DFT results

With DFT (r2SCAN), we obtain for CsKCO3 [P63/mmc] a cell volume per atom of 17.6 Å³/atom.
Calculations on Li$_{2}$Tl$_{2}$SiO$_{4}$ [No. 121] with DFT (r2SCAN) yield a mass per unit volume of 5.93 g/cm³, an energy relative to competing phases of 101 meV atom⁻¹ and an E$_{coh}$ per atom of 4.54 eV/atom.
Calculations on intermetallic Na$_{2}$LiBi [No. 160] with r²SCAN+rVV10 yield a net magnetic moment μ of 0.00 μB per atom.
With DFT (r2SCAN), we obtain for LiCaAlF6 [P-31c] (temperature: 300) a proportion of heat-carrying phonon scattering due to four-phonon interactions in an r2SCAN BTE calculation at room temperature of 8 % and a mean free path above which phonons carry half of the heat at room temperature (Boltzmann transport, r²SCAN) of 23.5 nm.
Calculations on lithium azide (LiN$_{3}$) with DFT (r2SCAN) yield a net magnetic moment μ of 0.00 μB per atom.
Calculations on the sodium lithium beryllium fluoride Na$_{3}$LiBe$_{2}$F$_{8}$ [No. 14] with DFT (r2SCAN) yield an ε$_{s}$ of 8.3.
Calculations on the palladium mercury phosphide Pd$_{5}$HgP [No. 123] with phonons alone in PBEsol, at 300 K yield an electron mean free path at room temperature of 14.2 nm.
Calculations on BeTh(BO$_{3}$)$_{2}$ [No. 15] with DFT (r2SCAN) yield a mass per unit volume of 5.77 g/cm³, an energy relative to competing phases of -29 meV atom⁻¹ and an E$_{coh}$ per atom of 7.09 eV/atom.
Calculations on Na2ZnSiTe4 [I-4] with r²SCAN+rVV10 yield a cell volume per atom of 31.9 Å³/atom.
Calculations on PbGe$_{2}$S$_{3}$ [No. 40] with hybrid DFT (HSE06) yield a calculated E$_{g}$ (direct) of 1.44 eV.
With hybrid DFT (HSE06), we obtain for orthorhombic LaGaO3 [Pnma] a formation enthalpy of -2.80 eV/atom.
With r²SCAN+rVV10, we obtain for TlBrF$_{4}$ [No. 140] a formation enthalpy of -1.35 eV/atom.
With DFT (r2SCAN), we obtain for the lutetium gold oxide LuAuO$_{2}$ [No. 194] a formation enthalpy of -2.42 eV/atom.
In the lab, ZnMoO4 (P2/c) shows an optical gap of 3.17 eV (at an unstated temperature, by optical absorption, on a powder of microcrystals). Calculations on the zinc molybdenum oxide ZnMoO$_{4}$ [No. 109] with DFT (r2SCAN) yield a calculated energy band gap of 2.07 eV.
With the learned potential PET-MAD, at its own relaxed structure and not DFT's, we obtain for the calcium technetium silicide CaTc$_{2}$Si$_{2}$ [No. 139] a V$_{0}$ (MLIP-relaxed structure) of 17.24 Å³/atom, a MLFF-predicted E$_{form}$ after MLFF relaxation of -0.437 eV/atom and a machine-learned force field energy above the hull of competing phases at MLFF-optimised geometries of 79 meV atom⁻¹.
With DD-r²SCANH with spin-orbit coupling, we obtain for Pb5Bi2O4F8 [I4/mmm] a calculated energy band gap of 3.87 eV.
Calculations on the zinc beryllium telluride ZnBeTe$_{2}$ [No. 115] with r²SCAN+rVV10 yield a formation enthalpy of -0.48 eV/atom.
Calculations on RbTaMoO6 [P1] with DFT (r2SCAN) (remark: without LO-TO splitting) yield a highest optical phonon frequency at Γ of 961 cm-1.
With DFT (PBEsol), we obtain for intermetallic Hf$_{3}$Re [No. 71] a formation enthalpy of -0.18 eV/atom.
Calculations on WMo$_{2}$Te$_{2}$O$_{15}$ [No. 1] with HSE06, of the electrons alone, at long wavelengths yield a refraction index of 2.284 and a refractive index anisotropy (Δn) of 0.075.
With DFT (r2SCAN), we obtain for Pt4Zn5Ge3 [P-43m] a net magnetic moment μ of 0.00 μB per atom.
With hybrid DFT (HSE06), we obtain for (HF)$_{3}$(NF$_{3}$) [No. 4] a calculated E$_{g}$ (direct) of 9.44 eV.
With hybrid DFT (HSE06), we obtain for HBr [No. 36] a net magnetic moment μ of 0.00 μB per atom.
With r²SCAN+rVV10, we obtain for CaLu$_{2}$Te$_{2}$Br$_{4}$ [No. 12] a formation enthalpy of -1.92 eV/atom.
In experiments on the (110) surface of Nb (Im-3m), the work function is 4.63 eV ((110) face). Calculations on the (110) surface of Nb [Im-3m] with DFT (r2SCAN) yield an E$_{vac}$ − E$_{F}$ of 4.58 eV.
Calculations on Bi$_{2}$ScO$_{4}$Br [No. 123] with DFT (r2SCAN) yield a cell volume per atom of 16.5 Å³/atom.
Calculations on CdSnTeO6 [P312] with hybrid DFT (HSE06) yield a calculated E$_{g}$ (direct) of 1.87 eV, a mass per unit volume of 7.01 g/cm³ and an energy relative to competing phases of 201 meV atom⁻¹.
With hybrid DFT (HSE06), we obtain for the bismuth fluoride BiF$_{5}$ [No. 87] a calculated E$_{g}$ (direct) of 4.44 eV.
Calculations on the calcium nickel silicide CaNi$_{2}$Si$_{2}$ [No. 139] with phonons alone in r²SCAN, at 300 K yield an electron λ$_{mfp}$ (300 K, r2SCAN) of 7.9 nm.
With DFT (r2SCAN), we obtain for Na2SO3 [P-3] an ε$_{s}$ of 6.3.
Calculations on La4Th [R-3m] with r²SCAN+rVV10 yield a formation enthalpy of 0.01 eV/atom.
Calculations on intermetallic CuIn [No. 191] with linear response in r²SCAN yield a λ$_{e}$-ph of 0.33.